crystal & space group & case & theory & remark & result & expt. \\
\hline
W2Mo2SSe7 & P3m1 & +1.5% biaxial strain in the (0001) plane & GGA-PBEsol & - & calculated smallest direct gap 0.669 eV & - \\
ZnMoSe4 & P2/c & - & PET-OMAD-S (machine-learned potential) & - & formation energy -0.23 eV per atom & - \\
Ge$_3$Hg$_3$Se$_5$Te & C2/m, monoclinic & - & MACE-MPA-0 (machine-learned potential) & - & volume 24.6 Å³ per atom & - \\
MgYPd4SnPb & C2/m & at 5 GPa & LDA & - & calculated band gap 0.00 eV & - \\
Mg$_4$ZrScFe$_2$Rh$_8$ & I4/mmm, tetragonal & - & PET-OMat-S (machine-learned potential) & - & elastic constant C44 75.69 GPa; Poisson's ratio (Hill average) 0.302; longitudinal speed of sound in a polycrystal 5.392 km/s; transverse speed of sound in a polycrystal 2.874 km/s; elastic Debye temperature 386.4 K & - \\
Au & Fm-3m & -2.4% uniaxial strain along [110] & HSE & - & calculated band gap 0.00 eV & unstrained Au (Fm-3m): band gap = 0 eV (a metal, no gap) \\
Cu2HgSnTe4 & Fmm2 & - & HSE & - & volume 30.4 Å³ per atom & - \\
TiCoGe & P-62m & - & LDA & - & density of states within about 0.2 eV of the Fermi level 0.828 states/eV per atom; largest spin moment on one atom 0.000 μB & - \\
Hf$_4$ZrS$_8$Te$_2$ & C2/m, monoclinic & - & rev-vdW-DF2 & - & density of states within about 0.4 eV of the Fermi level 0.198 states/eV per atom & - \\
BaSrZr2O6 & Pmma & Pmma order with 67% unlike pairs & LAK & doubtful: it includes the strain energy of another functional's geometry & formation energy -3.64 eV per atom & - \\
In3Ga3PSb5 & Pmm2 & - & r²SCAN & - & lattice constant a 5.553 Å; lattice constant b 5.604 Å; lattice constant c 9.406 Å; density 6.770 g/cm³; mean distance to the nearest neighbour 2.858 Å; shortest distance from Sb to its first shell of neighbours 2.791 Å & - \\
NiAs-type TiSb & P63/mmc & - & GGA-PBEsol & - & lowest optical phonon at the zone centre (negative if imaginary) 142.8 cm⁻¹ & - \\
Pu$_2$Rh$_2$In & P4/mbm, tetragonal & [100] axis strained uniaxially by +1.6% & HSE & - & calculated band gap 0.00 eV & - \\
MgInCl$_5$ & Immm, orthorhombic & - & GGA-PBEsol & - & median energy of the optical transitions 8.021 eV & - \\
Lu$_4$AsTe$_3$ & Cmmm, orthorhombic & under 0.5 GPa & r²SCAN & - & lattice constant a 8.489 Å; lattice constant b 11.91 Å; lattice constant c 4.161 Å; density 9.138 g/cm³; mean distance to the nearest neighbour 2.867 Å; shortest distance from Te to its first shell of neighbours 2.981 Å & - \\
CrCo$_2$CuN & P4/mmm, tetragonal & - & GGA-PBEsol & without LO-TO splitting & highest zone-center phonon 644 cm⁻¹ & - \\
CdI2-type YbI$_2$ & - & - & r2SCAN+D3(BJ) & doubtful: two programs disagree under rVV10 & hole mass (harmonic mean over directions) 6.456 m_e & - \\
FeCo$_3$Ni$_3$ & Cm, monoclinic & - & HISS & - & magnetic moment 1.59 μB per atom & - \\
TiSn$_2$PtS$_8$ & Cm, monoclinic & - & r2SCAN+rVV10 & - & shortest distance from Pt to its first shell of neighbours 2.397 Å; longest distance from Pt to its first shell of neighbours 2.399 Å & - \\
AuSn$_4$ & I4$_1$/a, tetragonal & - & MACE-MPA-0 (machine-learned potential) & - & formation energy -0.06 eV per atom & AuSn4 (phase not stated): formation enthalpy = -9.25 kcal/mol (298.15 K) \\
D022 Pd$_3$In & - & - & SOGGA & - & elastic Debye temperature 296.1 K & - \\
LaTiAl$_2$O$_6$ & P$\bar{3}$m1, trigonal & - & MACE-MPA-0 (machine-learned potential) & - & formation energy -3.02 eV per atom & - \\
C$_{10}$F$_8$N$_2$ & P2$_1$/c, monoclinic & - & HSE06+D3(BJ) & doubtful & hole mass (harmonic mean over directions) 2.601 m_e & - \\
CsCrSb$_2$S$_7$ & C2, monoclinic & 120-degree spiral spin configuration & HSE & - & magnetic moment 0.00 μB per atom & - \\